Simulation summary

According to DFT-LDA, a sheet of In2SeS (space group R3m) (3 layers) has a calculated minimum direct energy gap of 0.765 eV. At the LAK level, MgBi2O6 (magnesium bismuth oxide) (space group No. 136) (remark: doubtful: the gap is so narrow that the bands may be crossed or inverted) shows a calculated minimum direct energy gap of 0.107 eV. Experiment gives it a band gap of 1.66 eV (trirutile, powder, UV-Vis diffuse reflectance).